Calculated properties

r2SCANh run on LiLu2TaO6 in R3 finished: volume = 12.2 Å³/atom
r2SCANh run on LiNiMnO4 in Imma finished: band gap by r2SCANh = 1.34 eV, excess of the least direct gap over the band gap by r2SCANh = 0.38 eV
r2SCAN run on Sc3CuAu2In3 in P-62m finished: bulk modulus = 102 GPa
r2SCAN run on fergusonite CeNbO4 finished: energy of formation = -3.39 eV/atom
r2SCAN+rVV10 run on Cu2Mg4TiO8 in I4/mmm (remark: the magnetic order is undecided) finished: largest atomic moment = 0.28 μB, magnetisation = 0.00 T, size of the spin polarisation at Fermi level = 0.0 %, lead of parallel spins over the best other order = -3 meV per magnetic atom
HSE06 run on grumiplucite (Bi2HgS4) finished: calculated band gap = 1.90 eV; vs measured: band gap 1.41 eV (powder, diffuse reflectance)
r2SCAN+rVV10 run on Tl3BiS3 in R3m finished: shear modulus = 11 GPa, Young's modulus = 29 GPa
DD-r2SCANH run on KHSO4 in Pna2_1 finished: calculated band gap = 10.78 eV
r2SCAN run on GdCo3Al2 in P6/mmm finished: largest atomic moment = 7.30 μB, magnetisation = 0.64 T, size of the spin polarisation at Fermi level = 61 %, lead of parallel spins over the best other order = -50.9 meV per magnetic atom
r2SCAN run on EuRhSn2 in Cmcm finished: shear modulus = 35 GPa, Young's modulus = 90 GPa
PBE run on Cs2P3 in Fmmm finished: net moment = 0.00 μB/atom
HSE06+D3 run on ScOI in Pmmn finished: calculated least direct gap = 3.39 eV, density = 4.72 g/cm³, energy above competing phases = 28 meV/atom
PBE run on ReOsB6 in Imm2 finished: energy of formation = -0.18 eV/atom
r2SCAN+rVV10 run on ordered Cs0.5K0.5SrCl3 in Pmc2_1 finished: energy of formation = -2.66 eV/atom
r2SCAN+rVV10 run on Ga4SnTeSe4 in R3m finished: net moment = 0.00 μB/atom
PBE run on Li2CoF4 in Cmmm finished: largest atomic moment = 2.52 μB, magnetisation = 0.00 T, lead of parallel spins over the best other order = -1 meV per magnetic atom
r2SCAN+rVV10 run on Cr2OBr2 in Fddd finished: calculated least direct gap = 1.75 eV
r2SCAN+U run on Bi2CuTiO6 in P21/c finished: density = 8.50 g/cm³, energy above competing phases = 69 meV/atom
r2SCAN+U run on Li4CoFe2O7 in C2 finished: net moment = 0.00 μB/atom
PBE run on AgInI4 in R3 finished: energy of formation = -0.46 eV/atom
r2SCAN+rVV10 run on Sr3CaSiI4 in C2/m finished: energy of formation = -1.46 eV/atom
r2SCAN+rVV10 run on Ta3Ni11Se2 in I4/mmm finished: net moment = 0.00 μB/atom
r2SCAN run on EuBi2 in Cmcm finished: density = 9.86 g/cm³, energy above competing phases = -37 meV/atom, cohesive energy = 2.98 eV/atom, states at Fermi level = 0.45 per eV per atom
PBE run on ScPdIn in P-62m finished: calculated band gap = 0.00 eV